Within HSE06 hybrid DFT, TaSi<sub>2</sub> in Cmcm, #63 (lattice fixed to that of ZrSi<sub>2</sub>) is found to have a mean density of states in a window of roughly ±0.2 eV centred on E<sub>F</sub> of 0.358 states/eV per atom. Within DFT (PBEsol), NiRu<sub>2</sub>W<sub>3</sub> in P4/mmm, #123 (remark: without LO-TO splitting) is found to have a highest phonon wavenumber at q = 0 (without LO–TO splitting) of 231 1/cm. Mo<sub>8</sub>Nb<sub>2</sub>Ta in C2/m, #12 was studied in HISS+SOC, where its mean density of states in a window of roughly ±0.4 eV centred on E<sub>F</sub> equals 0.376 states/eV per atom. Within DFT (PBEsol), double perovskite OsCuBa<sub>2</sub>O<sub>6</sub> (biaxial ε<sub>∥</sub> = -3%, (001) plane) (remark: doubtful) is found to have a strain energy E<sub>s</sub> of 6.407 meV per atom. Within DFT (PBEsol), Pu<sub>2</sub>O<sub>2</sub>Se in P-3m1, #164 is found to have an atomic volume of 17.4 Å³/atom. Within DFT (PBEsol), In<sub>2</sub>YRbBr<sub>6</sub> in R3, #146 (biaxial ε<sub>∥</sub> = +0.8%, (10-10) plane) is found to have a strain energy E<sub>s</sub> of 0.086 meV per atom and an average in-plane normal stress (+ tensile, − compressive) of 0.058 GPa. CuV in Pm-3m, #221 was studied in DFT-LDA, where its atomic volume equals 12.1 Å³/atom. ReCo3 in P63/mmc was studied in r2SCAN meta-GGA (remark: doubtful), where its mean density of states in a window of roughly ±0.2 eV centred on E<sub>F</sub> equals 0.823 states/eV per atom, its shear modulus (VRH average) equals 143.3 GPa, its isotropic Young's modulus in the Voigt–Reuss–Hill (VRH) scheme equals 367.9 GPa, its stiffness matrix element C11 equals 471.4 GPa, its stiffness matrix element C12 equals 211.6 GPa and its stiffness matrix element C13 equals 149.6 GPa. Within SOGGA, Cd3SnS3Se in P4/mmm is found to have a mean density of states in a window of roughly ±0.2 eV centred on E<sub>F</sub> of 0.162 states/eV per atom. GaFe<sub>3</sub>N in Cmcm, #63 was studied in BLYP, where its net spin moment equals 1.09 μ_B/atom. Within BEEF-vdW, Pd<sub>5</sub>Mn<sub>3</sub> in P4/mmm, #123 (alternating spin-up and spin-down (110) planes) is found to have a net spin moment of 0.00 μ_B/atom. Nb in Im-3m (-0.8% biaxial strain in the (110) plane) was studied in HSE06 hybrid DFT, where its mean density of states in a window of roughly ±0.2 eV centred on E<sub>F</sub> equals 1.246 states/eV per atom, its mean carrier speed at the Fermi energy equals 6.729 10⁵ m/s, its strain energy E<sub>s</sub> equals 0.507 meV per atom and its average in-plane normal stress (+ tensile, − compressive) equals -0.929 GPa. Within DFT (PBEsol), Ga<sub>3</sub>In<sub>3</sub>PSb<sub>5</sub> in Pmm2, #25 is found to have an atomic volume of 23.7 Å³/atom. Within vdW-DF, ordered MgTe<sub>0.2</sub>Se<sub>0.8</sub> in Immm, #71 (biaxial ε<sub>∥</sub> = -1%, (100) plane) (remark: doubtful) is found to have an effective mass of electrons of 0.28 mₑ. rock-salt NpN was studied in r2SCAN meta-GGA (remark: doubtful), where its shear modulus (VRH average) equals 49.91 GPa, its isotropic Young's modulus in the Voigt–Reuss–Hill (VRH) scheme equals 136.9 GPa, its stiffness matrix element C11 equals 316.5 GPa, its stiffness matrix element C12 equals 107.3 GPa, its stiffness matrix element C44 equals 28.89 GPa and its isotropic Poisson ratio (VRH) equals 0.371. GaLuF<sub>6</sub> in R-3, #148 was studied in r2SCAN meta-GGA (remark: doubtful: two programs disagree under PBEsol), where its mean NN distance equals 1.926 Å, its lattice parameter a equals 5.290 Å and its lattice constant c equals 14.07 Å. Within r2SCAN meta-GGA, Ni2AuZn in I4/mmm (-2.25% biaxial strain in the (001) plane) is found to have a mean carrier speed at the Fermi energy of 3.342 10⁵ m/s, a strain energy E<sub>s</sub> of 4.128 meV per atom and an average in-plane normal stress (+ tensile, − compressive) of -2.548 GPa. Sn<sub>2</sub>PbCaO<sub>6</sub> in Fm-3m, #225 was studied in r2SCAN+rVV10, where its theoretical electronic band gap equals 2.39 eV. Cu<sub>2</sub>Hf<sub>2</sub>GeSiSb<sub>2</sub> in P-4m2, #115 was studied in DFT (PBEsol), where its stiffness matrix element C33 equals 127.9 GPa, its stiffness matrix element C44 equals 53.83 GPa, its isotropic Poisson ratio (VRH) equals 0.306, its longitudinal sound velocity v<sub>l</sub> (polycrystalline) equals 4.360 km s⁻¹, its isotropic aggregate V<sub>S</sub> equals 2.303 km s⁻¹ and its θ<sub>D</sub> from the mean sound velocity equals 293.9 K. Within SevenNet-l3i5 (machine-learned potential), KAg2PSe4 in I222 is found to have a bulk modulus of 20 GPa. CuCd<sub>6</sub> in R-3, #148 (lattice fixed to that of Ag<sub>6</sub>Cu) was studied in DFT (PBEsol), where its theoretical electronic band gap equals 0.00 eV. Ac<sub>2</sub>MgO<sub>4</sub> in I4/mmm, #139 was studied in DFT (PBEsol), where its ΔH<sub>f</sub> equals -3.24 eV atom⁻¹. Within OFR2, Cu<sub>3</sub>AsS<sub>4</sub> in Pc, #7 (remark: doubtful: it includes the strain energy of another functional's geometry) is found to have a ΔH<sub>f</sub> of -0.23 eV atom⁻¹. In the lab, Cu3AsS4 (Pmn21) shows a formation enthalpy of -172.2 kJ/mol, or -0.2231 eV/atom (powder, 298 K, EMF). Within HSE06 hybrid DFT, Pb<sub>2</sub>In<sub>6</sub>Ba in P4/mmm, #123 is found to have a theoretical electronic band gap of 0.00 eV.